1. GaAlAs2 [P3m1], -2% biaxial strain in the (0001) plane: AM05 volume 22.2 Å³/atom
2. B1 lead selenide: GW (G0W0 from PBEsol) theoretical minimum direct energy gap 0.703 eV; vs measured: smallest direct gap = 0.29 eV (rocksalt, 300 K, direct)
3. Sc2O2Se [I4/mmm]: GW (G0W0 from PBE) theoretical minimum direct energy gap 3.500 eV
4. barium (Ba) [Im-3m]: DFT (PBE) electronic DOS in a window of about ±0.2 eV centered on the Fermi energy 1.257 states/eV per atom, mean Fermi velocity ⟨v_F⟩ 3.738 10⁵ m/s, Hill-averaged shear modulus G_H 5.77 GPa, Young's modulus E in the Hill approximation 14.24 GPa, second-order elastic constant C11 12.01 GPa, second-order elastic constant C12 7.35 GPa; vs measured: shear modulus = 4.86 GPa (A2, 298 K), Young's modulus = 12.4 GPa (BCC, 298 K), C11 = 12.6 GPa (single crystal), C12 = 8 GPa (single crystal)
5. Ni2PClBr2, 2D form, uniaxial strain of +3% in the sheet plane, transverse to the shortest primitive vector, no Poisson relaxation: RPBE theoretical energy band gap 0.00 eV
6. tungsten diphosphide (WP2) [C2/m]: DFT (PBE) volume 14.8 Å³/atom; vs measured: volume = 14.60 Å³/atom (diffraction)
7. AlGa2As2Sb [Imm2], uniaxially strained by -0.75% along [100]: DFT (r2SCAN) softest optical mode frequency at q = 0 (negative if unstable) 62.38 cm-1
8. TaLi5O5 [C2/m], uniaxially strained by +1.5% along [100]: rVV10 volume 10.1 Å³/atom
9. CuBaF3 [Pm-3m]: SevenNet-0 (machine-learned potential) volume 15.4 Å³/atom
10. NiCoB2 [P21/m], uniaxially strained by -1.6% along [001]: DFT (PBEsol) (remark: doubtful: the average over energy may be far from the value at the Fermi level itself, and can even change the other way) electronic DOS in a window of about ±0.2 eV centered on the Fermi energy 0.460 states/eV per atom
11. CoMnZr12Te4 [P-62m], +3% (0001) biaxial strain: DFT-LDA volume 20.8 Å³/atom
12. GeBiSbTe4, 2D form, ε_xx = +3%, other strain components zero, x ∥ shortest lattice vector: DFT (PBE) valence band maximum below the vacuum level 5.14 eV
13. MoNi6Si6 [P6/mmm]: DFT (PBE) volume 11.9 Å³/atom
14. K2GeBr6 [P21/c]: LAK effective mass of electrons 0.54 m0
15. ScGa3In2N6 [P3m1]: PET-OMAD-S (machine-learned potential) softest optical mode frequency at q = 0 (negative if unstable) 52.31 cm-1
16. TiNbGe2Si2 [F222]: vdW-DF volume 16.3 Å³/atom
17. Ni5Pt4Fe2Mn [Pmm2], under uniaxial strain of +3% in the [100] direction, other dimensions fixed: PET-OMat-S (machine-learned potential) strain energy per atom 5.891 meV/atom, uniaxial stress (tension positive) 5.301 GPa
18. CoSbS [P213], -0.8% biaxial strain in the (001) plane: DFT (PBEsol) mass density 7.512 g/cc, average nearest-neighbor distance ⟨d_NN⟩ 2.338 Å, minimum first-shell coordination distance d_min of S 2.267 Å, longest center-to-vertex distance in the S coordination polyhedron 2.518 Å, relative change in the (001) interplanar spacing 0.326 %; vs measured: CoSbS (ullmannite type, P213): density = 7.08 g/cm³ (298 K, high-pressure modification, X-ray density)
19. WNbO5 [I4mm]: revPBE (remark: doubtful: it includes the strain energy of another functional's geometry) formation enthalpy -2.24 eV per atom
20. Sr2RuFeO6 [P4/mmm], +1.5% uniaxial strain along [110]: rSCAN electronic DOS in a window of about ±0.2 eV centered on the Fermi energy 0.179 states/eV per atom, spin polarisation of the electronic states near the Fermi level -27.86 %, maximum spin magnetic moment on a single atom 3.607 μ_B
21. α-lithium metaborate, under uniaxial strain of -2.25% in the [001] direction, other dimensions fixed: DFT (PBEsol) total (electronic + ionic) dielectric constant 5.3
22. Tl2ClBr [P4/mmm]: DFT (PBEsol) (remark: doubtful) orientationally averaged effective hole mass (harmonic average) 0.422 m0
23. NiFe3Na4O8 [R-3m]: DFT (r2SCAN) maximum spin magnetic moment on a single atom 4.040 μ_B
24. Mn2SSe [P-6m2], uniaxially strained by -2% along [1-100]: DFT (PBEsol) (remark: doubtful) electronic DOS in a window of about ±0.2 eV centered on the Fermi energy 0.234 states/eV per atom